Simulation summary

DFT-PBEsol run on NaLiTaNbSe6 (space group R3) finished: calculated smallest direct gap = 0.399 eV
DFT-r2SCAN run on wurtzite BeO (space group P63mc), biaxial ε∥ = -0.5%, (0001) plane finished: calculated smallest direct gap = 8.448 eV [measured: unstrained BeO (wurtzite, P63mc): band gap 10.6 eV]